Computed values

Sn(Li) in ferroelectric LiNbO₃ (substituted fraction x = 1/8) was studied in GGA-PBEsol, where its calculated widest gap in the density of states around E_F equals 1.587 eV and its calculated ε(lowest unoccupied) − ε(highest occupied) equals 0.000 eV. As measured, undoped LiNbO3 (R3c) has a band gap of 3.88 eV (UV absorption edge).

Within MN12-SX, Pb₃O₄ (space group Pbam) is found to have a calculated widest gap in the density of states around E_F of 1.994 eV and a calculated ε(lowest unoccupied) − ε(highest occupied) of 1.994 eV. As measured, Pb3O4 (red lead, P42/mbc) has a band gap of 2.14 eV.

Mg(P) in a sheet of AgP₂VS₆ (substituted fraction x = 1/4) was studied in HSE (remark: not the ground state), where its calculated widest gap in the density of states around E_F equals 0.744 eV, its calculated ε(lowest unoccupied) − ε(highest occupied) equals 0.744 eV, its total spin moment m_s of the cell equals 3 μ_B and its highest spin moment of any atom equals 1.853 μ_B.

Se substituting for Te (site 1 of 3) in Mo4S5Te3 (space group Pm) (1 in 6) was studied in BEEF-vdW, where its calculated widest gap in the density of states around E_F equals 0.821 eV and its calculated ε(lowest unoccupied) − ε(highest occupied) equals 0.821 eV.

Sr₂GeO₄ (space group I4/mmm) was studied in optB86b-vdW, where its calculated widest gap in the density of states around E_F equals 2.994 eV and its calculated ε(lowest unoccupied) − ε(highest occupied) equals 2.994 eV.

wurtzite InSb was studied in HSE, where its calculated widest gap in the density of states around E_F equals 0.540 eV and its calculated ε(lowest unoccupied) − ε(highest occupied) equals 0.540 eV. In experiments on InSb (zincblende, F-43m), the band gap is 0.18 eV (298 K).

Within r²SCAN, Pb₈S₅Se₃ (space group P2/m) is found to have a calculated widest gap in the density of states around E_F of 0.635 eV and a calculated ε(lowest unoccupied) − ε(highest occupied) of 0.635 eV.

InAlP₂ (space group Aem2) was studied in HSE, where its calculated widest gap in the density of states around E_F equals 2.247 eV and its calculated ε(lowest unoccupied) − ε(highest occupied) equals 2.247 eV. Experimentally, In0.5Al0.5P (zincblende random alloy, F-43m) has a smallest direct gap of 2.6 eV (film, low-temperature optical absorption).